First-principles data

r²SCAN gives IrCo3 (Imm2) ((001)-plane biaxial strain: -1.6%) a density of states within about 0.2 eV of the Fermi energy of 0.760 states/eV per atom, a mean Fermi speed of 3.455 10⁵ m/s, a spin polarisation in the vicinity of the Fermi level of -44.59 % and a largest atomic spin magnetic moment of 1.824 Bohr magnetons.
SCAN predicts that W2MoGe2Si4 (Fmm2) has a density of states within about 0.2 eV of the Fermi energy of 0.076 states/eV per atom.
WC predicts that Sr2Zn3Ga4Si (P-4m2) (+1.6% biaxial strain in the (001) plane) (remark: doubtful) has a density of states within about 0.2 eV of the Fermi energy of 0.275 states/eV per atom.
PBEsol gives A15 Cr3Ge (-4.5% biaxial (111) strain at constant perpendicular cell length) (remark: doubtful: the average over energy may be far from the value at the Fermi level itself, and can even change the other way) a density of states within about 0.2 eV of the Fermi energy of 0.671 states/eV per atom.
SCAN predicts that Cr2VWN4 (P3m1) (remark: doubtful: the average over energy may be far from the value at the Fermi level itself, and can even change the other way) has a density of states within about 0.2 eV of the Fermi energy of 0.448 states/eV per atom.
HSE06 gives InB4AsPSb3 (P1) a density of states within about 0.2 eV of the Fermi energy of 0.106 states/eV per atom.
HSE06 predicts that Ni3Sn4 (C2/m) (+4.5% [001]/[010] shear strain) has a density of states within about 0.2 eV of the Fermi energy of 0.312 states/eV per atom.
rev-vdW-DF2 predicts that MoSiO2 (P3m1) (at 2 GPa) has a density of states within about 0.2 eV of the Fermi energy of 0.317 states/eV per atom and a mean Fermi speed of 5.657 10⁵ m/s.
rev-vdW-DF2 predicts that LuNi3Si2 (P6/mmm) (+1.5% biaxial strain in the (0001) plane, other dimensions held) has a density of states within about 0.2 eV of the Fermi energy of 0.659 states/eV per atom.
PBEsol predicts that A15 V3Sn ((111)-plane biaxial strain: -1.5%) (remark: doubtful: the average over energy may be far from the value at the Fermi level itself, and can even change the other way) has a density of states within about 0.2 eV of the Fermi energy of 1.455 states/eV per atom.
PBEsol predicts that CaLaIrZn (Amm2) ([001] axis strained uniaxially by -0.75%) has a density of states within about 0.2 eV of the Fermi energy of 0.688 states/eV per atom, a mean Fermi speed of 3.527 10⁵ m/s, a strain energy Es of 0.203 meV per atom and a tension-positive uniaxial stress of -0.472 GPa.
HSE06 gives Cu3Se2 (R32) a density of states within about 0.2 eV of the Fermi energy of 0.554 states/eV per atom.
r²SCAN gives CaIr2In2 (I4/mmm) (started as I4/mmm) a density of states within about 0.2 eV of the Fermi energy of 0.414 states/eV per atom and an energy relative to the Fmmm phase of 1.78 meV per atom.
PBEsol gives PdPt3In4 (Im-3m) (-0.75% uniaxial strain along [110]) a density of states within about 0.2 eV of the Fermi energy of 0.348 states/eV per atom, a strain energy Es of 0.309 meV per atom and a tension-positive uniaxial stress of -0.655 GPa.
LDA gives Zn2SnC2 (Imm2) a density of states within about 0.2 eV of the Fermi energy of 0.291 states/eV per atom.
r²SCAN gives manganese distannide (I4/mcm) (+2.4% biaxial (110) strain at constant perpendicular cell length) a density of states within about 0.2 eV of the Fermi energy of 0.575 states/eV per atom, a spin polarisation in the vicinity of the Fermi level of -30.36 %, a largest atomic spin magnetic moment of 3.798 Bohr magnetons, a strain energy Es of 9.483 meV per atom and a mean in-plane normal stress in the tension-positive convention of 2.796 GPa. As measured, unstrained MnSn2 (I4/mcm) has an ordered moment of 2.33 μB (for Mn).
revTPSS gives Nb2PbC (P6_3/mmc) a density of states within about 0.2 eV of the Fermi energy of 0.429 states/eV per atom.
HISS gives manganese aluminum boride MAB phase ([001] axis strained uniaxially by -2%) (remark: doubtful: the run may have ended in a false, metastable or unconverged electronic or spin state) a density of states within about 0.2 eV of the Fermi energy of 0.164 states/eV per atom, a spin polarisation in the vicinity of the Fermi level of -14.96 %, a largest atomic spin magnetic moment of 0.931 Bohr magnetons, a strain energy Es of 5.956 meV per atom and a tension-positive uniaxial stress of -11.54 GPa. In the lab, unstrained Mn2AlB2 (Cmmm) shows an ordered moment of 0.71 μB (for Mn, at 1.6 K, by neutron diffraction).
LDA predicts that LaFeGa5 (P4/mmm) (remark: not the ground state; doubtful) has a density of states within about 0.2 eV of the Fermi energy of 0.467 states/eV per atom.
PBEsol gives TiSiP (P4/nmm) (+1.5% uniaxial strain along [110], other dimensions held) a density of states within about 0.2 eV of the Fermi energy of 0.362 states/eV per atom, a strain energy Es of 3.338 meV per atom and a tension-positive uniaxial stress of 5.049 GPa.
HSE06 predicts that Bi4Sb3Se (Pm) (lattice fixed to that of Bi4As3Se) has a density of states within about 0.2 eV of the Fermi energy of 0.363 states/eV per atom.
LDA predicts that Mo5Al2C2N (R-3m) (at 10 GPa) has a density of states within about 0.2 eV of the Fermi energy of 0.896 states/eV per atom.
LDA predicts that bcc aluminum (at 2.5 GPa) has a density of states within about 0.2 eV of the Fermi energy of 0.410 states/eV per atom and a mean Fermi speed of 16.16 10⁵ m/s.
SOGGA gives VCr2Mn3 (P4/mmm) (+3.38% [001]/[110] shear strain) a density of states within about 0.2 eV of the Fermi energy of 1.349 states/eV per atom.